Task: estimate the PET-OMat-S+D3(BJ) (machine-learned potential) result for BaZnAsI (R-3m, No. 166).
Answer: enthalpy of formation -1.09 eV per atom

Task: estimate the DFT (r2SCAN) result for HgZn3S2Te2 (R3m, No. 160).
Answer: theoretical density 5.854 g/cc, average nearest-neighbor distance 2.466 Å, lattice constant a 4.133 Å, cell length c 41.19 Å and average nearest-neighbor distance at the 4-coordinate Hg site 2.763 Å

Task: estimate the DFT (r2SCAN) result for K2NaLiTeSe (I212121).
Answer: lowest optical phonon frequency at Γ (imaginary shown as negative) 54.82 cm⁻¹

Q: What does optB88-vdW give for FeCo2Pt6Ni3 (C2/m, No. 12)?
A: The electronic DOS in a window of about ±0.4 eV centered on the Fermi energy is 1.258 states/eV per atom, the spin polarization ratio near the Fermi energy is -56.20 % and the largest single-site spin moment (m_max) is 3.135 μB.

Q: What does MACE-MPA-0 (machine-learned potential) give for LaCu2Ga3 (P6/mmm, No. 191)?
A: The Hill-averaged shear modulus G_H is 43.83 GPa, the E_VRH is 111.6 GPa, the stiffness matrix element C11 is 128.3 GPa, the stiffness matrix element C12 is 49.53 GPa, the stiffness matrix element C13 is 57.58 GPa and the stiffness matrix element C33 is 156.4 GPa.

Task: estimate the DFT (PBEsol) result for HfTaSi (P4/nmm).
Answer: V/N 17.4 Å³/atom

Task: estimate the DFT-LDA result for Zr3Ti2Zn (P4/mmm).
Answer: V/N 18.3 Å³/atom

Q: What does DFT (r2SCAN) give for Zn2Sn2As3Sb (C2, No. 5) (biaxially strained by -2.4% in the (001) plane)?
A: The lattice constant a is 13.06 Å, the cell length b is 5.832 Å, the cell length c is 6.079 Å, the theoretical density is 5.706 g/cc, the average nearest-neighbor distance is 2.501 Å and the minimum first-shell coordination distance d_min of Zn is 2.443 Å.

Q: What does SG4 give for La2Pt2Mg (C2/m, No. 12)?
A: The electronic DOS in a window of about ±0.4 eV centered on the Fermi energy is 0.697 states/eV per atom.

Q: What does DFT (PBEsol) give for Cs2AuI (Fm-3m, No. 225)?
A: The enthalpy of formation is -0.92 eV per atom.

Task: estimate the hybrid DFT (HSE06) result for BSi2P (I-42d, No. 122) (under an applied pressure of 2 GPa).
Answer: relative volume variation -1.502 %

Q: What does hybrid DFT (HSE06) give for Ti2CoAl8 (P4/mmm, No. 123) (keeping the Zr2CoAl8 lattice)?
A: The calculated E_g is 0.00 eV.

Q: What does hybrid DFT (HSE06) give for Ge2STe (Cm) (+1.5% biaxial strain in the (100) plane)?
A: The calculated direct band gap is 1.069 eV, the E(ε) − E(0) is 2.809 meV per atom and the average in-plane stress (tensile positive) is 1.240 GPa.

Task: estimate the DFT (r2SCAN) result for post-perovskite magnesium metagermanate (Cmcm, No. 63) (+1% equibiaxial strain in (100), other strain components zero).
Answer: static relative permittivity 27.4
When unstrained MgGeO3 (Pbca) is measured, the static permittivity is 6.8 (polycrystal, microwave dielectric measurement).

Q: What does DFT (PBEsol) give for τ-MnAl (P4/mmm) (-1.6% biaxial strain in the (110) plane)?
A: The magnetic moment is 1.12 Bohr magnetons per atom.

Q: What does DFT-LDA give for Cs2K2OI2 (I4/mmm, No. 139) (remark: doubtful: it includes the strain energy of another functional's geometry)?
A: The enthalpy of formation is -1.62 eV per atom.

Q: What does hybrid DFT (HSE06) give for Pb4CdSTe4 (R3m, No. 160) (under +2.4% shear between [11-20] and [1-100])?
A: The calculated direct band gap is 1.128 eV, the E(ε) − E(0) is 0.591 meV per atom and the shear stress is 0.269 GPa.

Task: estimate the r2SCAN+D4 result for Li4CuBr5 (R3m, No. 160).
Answer: V/N 24.0 Å³/atom

Task: estimate the r2SCAN+D3(BJ) result for AuSeCl (P-1, No. 2).
Answer: lattice constant a 5.486 Å, cell length b 5.658 Å, cell length c 5.897 Å, theoretical density 6.545 g/cc, average nearest-neighbor distance 2.352 Å and avg. NN distance (Cl) 2.308 Å

Task: estimate the DFT (r2SCAN) result for LaRh2Pt3 (Cmmm, No. 65).
Answer: V/N 18.1 Å³/atom

Task: estimate the vdW-DF2 result for TeOH2 (Pca21).
Answer: V/N 15.3 Å³/atom

Q: What does SevenNet-0 (machine-learned potential) give for nitrate of soda (R32, No. 155)?
A: The V/N is 13.4 Å³/atom.
As measured, NaNO3 (R-3c) has a volume of 12.50 Å³/atom (diffraction).

Task: estimate the DFT (r2SCAN) result for Nb2IrAl3 (P63/mmc, No. 194).
Answer: resistivity ρ at 300 K 47.4 uOhm cm

Task: estimate the PET-MAD-S 1.6 (machine-learned potential) result for GaAlBP3 (P3m1) (at 8 GPa).
Answer: mean phonon thermal conductivity κ_ph at a temperature of 300 K 55.18 W/mK, in-plane (⊥ c) lattice thermal conductivity at 300 K 62.71 W/mK, κ_L,c(300 K) 40.13 W/mK and isotropic average of the lattice thermal conductivity tensor at 300 K in the absence of isotopic disorder 57.72 W/mK

Task: estimate the HSEsol result for Cd6ZnSe3Te4 (R3m, No. 160).
Answer: calculated direct band gap 1.013 eV and m_h* (harmonic average over directions) 0.286 m0

Task: estimate the hybrid DFT (HSE06) result for GaAl2PAs2 (I-4m2, No. 119).
Answer: calculated E_g 2.09 eV

Q: What does MS-PBEl give for MnSnS4 (P2/m, No. 10) (under +1.5% shear between [010] and [001])?
A: The electronic DOS in a window of about ±0.2 eV centered on the Fermi energy is 0.052 states/eV per atom, the spin polarization ratio near the Fermi energy is 24.18 % and the largest single-site spin moment (m_max) is 3.092 μB.

Q: What does GW (G0W0@r2SCAN) give for SiGe3Te4I4 (P1, No. 1)?
A: The calculated E_g is 1.19 eV.

Task: estimate the DFT-LDA result for ScGa5N6 (P-4m2, No. 115) (remark: doubtful: it includes the strain energy of another functional's geometry).
Answer: enthalpy of formation -1.11 eV per atom

Task: estimate the DFT (PBEsol) result for Sc3MgIn2 (P4/mmm, No. 123).
Answer: electronic DOS in a window of about ±0.2 eV centered on the Fermi energy 0.751 states/eV per atom, Hill-averaged shear modulus G_H 31.14 GPa, E_VRH 80.80 GPa, stiffness matrix element C11 78.56 GPa, stiffness matrix element C12 57.34 GPa and stiffness matrix element C13 61.89 GPa

Q: What does rev-vdW-DF2 give for orthorhombic molybdenum monoboride (biaxially strained by -0.8% in the (001) plane)?
A: The electronic DOS in a window of about ±0.2 eV centered on the Fermi energy is 0.441 states/eV per atom, the Fermi velocity averaged over the Fermi surface is 5.910 10⁵ m/s, the E(ε) − E(0) is 2.594 meV per atom and the average in-plane stress (tensile positive) is -4.894 GPa.

Q: What does DFT (PBEsol) give for V6CuNi (Pm-3) (remark: doubtful)?
A: The e-ph coupling constant is 1.544 and the mean free path l_e of conduction electrons at 300 K is 0.826 nm.